monoclinic Ni3Al5 intermetallic [C2/m] (under biaxial strain of +3% in the (001) plane) was studied in r²SCAN, where its atomic volume equals 13.4 A^3/atom.
Within GGA-PBEsol, trigonal BaSiV2O8 [P-3m1] (remark: doubtful: two programs disagree under PBEsol) is found to have a minimum optical phonon frequency ω_min at the Γ point (imaginary modes negative) of -39.25 cm⁻¹.
Within optPBE-vdW, rhombohedral BaCoSe2O8 [R-3] (two-up, one-down spin sequence) is found to have a total magnetic moment per atom of 0.08 Bohr magnetons per atom.
Within AM05, orthorhombic Ti3Sn intermetallic [Cmcm] (under biaxial strain of -3% in the (001) plane) is found to have a density of states N(E) averaged over approximately EF ± 0.2 eV of 0.925 states/eV per atom, an E(ε) − E(0) of 27.10 meV atom⁻¹ and a direction-averaged in-plane stress σip (positive for tension) of -8.493 GPa.
hexagonal Cu6BiSn intermetallic [P-6m2] was studied in DFT-LDA (remark: doubtful: it includes the strain energy of another functional's geometry), where its ΔEf equals 0.11 eV atom⁻¹.
In6Te2Se3S [P3m1] was studied in rev-vdW-DF2, where its atomic volume equals 31.2 A^3/atom.
Within vdW-DF, trigonal In3PAs2 [P-3m1] is found to have an atomic volume of 24.8 A^3/atom.
Ni5Cu7 [P3m1] (+1.2% biaxial strain in the (0001) plane) was studied in PET-OMat-S (machine-learned potential), where its atomic volume equals 11.5 A^3/atom.
epsilon-NbN [P63/mmc] (at 6 GPa) was studied in PBEsol+SOC, where its density of states N(E) averaged over approximately EF ± 0.2 eV equals 0.548 states/eV per atom.
orthorhombic Fe5NiPt6 intermetallic [Immm] was studied in SevenNet-l3i5 (machine-learned potential) (remark: not the ground state), where its ΔEf equals -0.25 eV atom⁻¹.
tetragonal Ti3Cr2C2N3 [I4mm] was studied in r²SCAN, where its atomic volume equals 9.5 A^3/atom.
Within HSE06+D3(BJ), rhombohedral elemental nitrogen [R-3c] (strained +3.6% in shear between [1-100] and [11-20]) is found to have a calculated minimum direct energy gap of 9.438 eV. In the lab, N2 (Pa-3) shows an optical gap of 8.5 eV (film, 6 K, VUV absorption).